First-principles data

N-type carriers in cubic ordered Ga₀.₈₇₅Al₀.₁₂₅As [F4̄3m] was studied in r²SCAN + spin-orbit coupling, where its thermopower S with 1e+18 carriers/cm³ at 600 K equals -258 uV/K, its thermopower S with 1e+19 carriers/cm³ at 600 K equals -135 uV/K and its thermopower S with 1e+20 carriers/cm³ at 600 K equals -120 uV/K.
orthorhombic LiAg₃O₂ [Ibam] was studied in DFT (r2SCAN), where its volume per atom equals 14 Å3/atom. As measured, it has a volume of 14.10 Å³/atom (diffraction).